Computed values

With rev-vdW-DF2, we obtain for cadmoselite (cadmium selenide) (remark: without LO-TO splitting) a highest optical phonon frequency at Γ of 178 cm^-1.

In the lab, PbSnF4 (P4/nmm) shows a = 4.226, c = 11.441 Å (tetragonal, 300 K, neutron diffraction). With r2SCAN+rVV10, we obtain for alpha-PbSnF4 in P4/nmm (remark: doubtful: two programs disagree under rev-vdW-DF2) a lattice parameter c of 10.21 angstrom.

Calculations on MgZn3O4 in P3m1 with DFT (PBE) yield a lowest zone-centre optic mode frequency (negative when imaginary) of 72.51 cm^-1.

With GW (G0W0 from PBEsol), we obtain for Br3ClNa4 in Pm-3m a computed VBM–CBM gap of 6.93 eV.

Calculations on InGa2Al2As5 in Cm with DFT (r2SCAN) yield a harmonic average of the effective mass of holes over crystal directions of 0.154 mₑ.

With DFT-LDA, we obtain for AlB5N5P in P3m1 a DOS near EF (about ±0.4 eV) of 0.153 states/eV per atom.

Calculations on SSe2Zn3 in P3m1 with DFT-LDA yield a harmonic average of the effective mass of holes over crystal directions of 0.247 mₑ.

In the lab, unstrained MgGeO3 (ilmenite structure, R-3) shows a longitudinal speed of sound of 7.97 km/s (polycrystal) and a transverse speed of sound of 4.21 km/s (polycrystal). Calculations on magnesium metagermanate (MgGeO3) in R-3 (on the lattice of MgTiO3) with PET-OMat-S (machine-learned potential) yield a single-crystal elastic constant C44 of 59.82 GPa, a Poisson's ratio (Voigt–Reuss–Hill average) of 0.253, a vL (polycrystal) of 7.198 km/s, a transverse sound velocity vt of the polycrystalline aggregate of 4.138 km/s and a Debye temperature from elastic constants of 623.8 K.

With HSE06@PBE, we obtain for matlockite-type BaClF in P4/nmm (+2.4% biaxial strain in the (001) plane, other dimensions held) a computed VBM–CBM gap of 6.93 eV.

With DFT (r2SCAN), we obtain for BiPRuZn in R3m a DOS near EF (about ±0.2 eV) of 0.493 states/eV per atom and an avg. Fermi velocity vF of 6.256 10⁵ m/s.

Calculations on CuSrLaTeO6 in F-43m with SevenNet-0 (machine-learned potential) (remark: without LO-TO splitting) yield a highest optical phonon frequency at Γ of 542 cm^-1.

Calculations on Hf3O8Zr in P-42m with SevenNet-l3i5 (machine-learned potential) yield a relative energy E_rel (reference: Amm2 ordering) of -0.692 meV per atom.

With PBE+D3(BJ), we obtain for 2H-SSeW a Hill shear modulus of 47.86 GPa, a Young's modulus (Voigt–Reuss–Hill average) of 114.4 GPa, a single-crystal elastic constant C11 of 227.1 GPa, a single-crystal elastic constant C12 of 44.18 GPa and a single-crystal elastic constant C13 of 12.20 GPa.

With DFT-LDA, we obtain for NbP2Ta in Imm2 (-2% biaxial strain in the (001) plane) a computed VBM–CBM gap of 0.00 eV.

Experimentally, unstrained CrPO4 (β, CrVO4 type, Cmcm) has an ordered moment of 2.5 μB (for Cr, neutron diffraction). Calculations on β-chromium phosphate (-1.5% biaxial strain in the (001) plane) with DFT (PBEsol) (remark: not the ground state) yield a harmonic average of the effective mass of holes over crystal directions of 2.284 mₑ, a highest spin moment of any atom of 2.794 Bohr magnetons, a ΔE vs. the undeformed cell of 4.646 meV per atom and a direction-averaged in-plane stress σip (positive for tension) of -4.526 GPa.

With DFT (PBE), we obtain for Ge2HfO8Zr in Pmmm (+1% biaxial strain in the (001) plane) a CBM effective mass of 0.24 mₑ.

Calculations on TiNiGe2Si2 in C2 with PET-OMat-S (machine-learned potential) (remark: without LO-TO splitting) yield a highest optical phonon frequency at Γ of 381 cm^-1.

With DFT (PBEsol), we obtain for tin antimonide (SnSb) in P4/mmm (-0.75% uniaxial strain along [110]) (remark: doubtful) an avg. Fermi velocity vF of 11.42 10⁵ m/s.

In experiments on AsGa2P (alloy, F-43m), the band gap is 2.0 eV (300 K). Calculations on CuPt-ordered AsGa2P in R3m with PBE0@PBE yield a computed VBM–CBM gap of 2.47 eV.

With RPBE, we obtain for GeSi3C6 in Cm (remark: doubtful: it includes the strain energy of another functional's geometry) a formation energy per atom of 0.54 eV atom⁻¹.

With DFT (PBE), we obtain for FeSn2Tm in Immm a length of lattice vector a of 4.426 angstrom, a cell parameter along the b axis of 9.473 angstrom and a lattice parameter c of 16.74 angstrom.

Calculations on AsBr2KSn2 in P-6m2 with SevenNet-l3i5 (machine-learned potential) yield a cell volume per atom of 32.6 Å³ per atom.

With LDA+SOC, we obtain for WNi in P4/mmm (+0.8% biaxial strain in the (001) plane) a DOS near EF (about ±0.2 eV) of 0.892 states/eV per atom and an avg. Fermi velocity vF of 4.003 10⁵ m/s.

Calculations on CuNaS in P4/nmm (+1% biaxial strain in the (001) plane) with hybrid DFT (HSE06) yield a computed VBM–CBM gap of 1.64 eV.